| formula | space group | system | experimental value | functional | result |
|---|---|---|---|---|---|
| Br–Si–NH–Si(O)–OCH3 dimer under +0.5% strain | - | - | - | PBE | sum of the strain and steric energies 0.81 eV per dimer; ionisation energy 4.20 eV |
| LiHCO3 | No. 5 | ion: Li, by: vacancy | - | the learned potential PET-MAD (on structures that it relaxed and DFT didn't) | Li vacancy migration barrier from a machine-learned potential 0.12 eV |
| alpha-PbSnF4 | P4/nmm | - | - | r2SCAN+rVV10 | E_f -2.53 eV atom⁻¹ |
| H in W with 20 ppm of Ti impurities at 270 °C | - | - | - | PBE with harmonic solubility and trapping | log10 of the apparent Sieverts constant in mol m⁻³ Pa^(−1/2) -9.51 |
| ThOSe | No. 129 | - | volume 19.10 Å³/atom (diffraction) | optB86b-vdW | V/N 19.0 Å³ per atom |
| 3.2 um 4H-Al3GaN4 (dopant conc. 2E+15 cm-3) | - | - | - | PBEsol | formation energy relative to the binaries 12.8 meV per atom |
| ScInS3 | No. 141 | - | - | r2SCAN | shear modulus G 24 GPa; Young's modulus 64 GPa |
| ThZnAsN | R-3m | - | - | HSE06+D3 | calculated bandgap energy 1.40 eV |
| GaPO4 (framework type CAN) at T = 315 K and p = 8 bar | - | 10% CF4 in N2, emptied to 0.02 bar | - | VASP (PBE-TS) | working capacity ΔN 0.173 mmol/g; percentage released 20.3 % |
| alpha-ThSiO4 | - | - | - | r2SCAN | total magnetic moment per atom 0.00 μ_B/atom |
| AcSi2P2N7 | No. 31 | - | - | HSE06 | calculated bandgap energy 5.04 eV |
| Na2SnO3 | No. 15 | (101) facet | - | r2SCAN | γ_surf 0.81 J/m² |